DFT results

Compound  Symmetry  Case  Method  Remark  Result  experiment
Al3BN4  P3m1, trigonal  P = 4 GPa  DFT-LDA  -  lattice constant a 2.945 Å; lattice constant c 9.531 Å; density 3.427 g/cm³; mean distance to the nearest neighbour 1.736 Å; shortest distance from B to its first shell of neighbours 1.503 Å; longest distance from B to its first shell of neighbours 1.503 Å  -
C14 CaMg2  -  -  DFT (PBEsol)  doubtful: the k-mesh, or the interpolation on it, may be too coarse  lattice constant a 6.228 Å; lattice constant c 9.861 Å  a = 6.271, c = 10.17 Å
FeRhPtAl  Pmmm, orthorhombic  -  DFT (PBEsol)  -  lattice constant a 3.385 Å; lattice constant b 3.995 Å; lattice constant c 3.995 Å; density 11.70 g/cm³; mean distance to the nearest neighbour 2.618 Å; shortest distance from Rh to its first shell of neighbours 2.618 Å  -
Si3CGe2  Cm, monoclinic  -  DFT (PBEsol)  -  lattice constant a 15.86 Å; lattice constant b 3.624 Å; lattice constant c 7.362 Å; density 3.905 g/cm³; mean distance to the nearest neighbour 2.110 Å; β of the conventional cell 103.9 °  -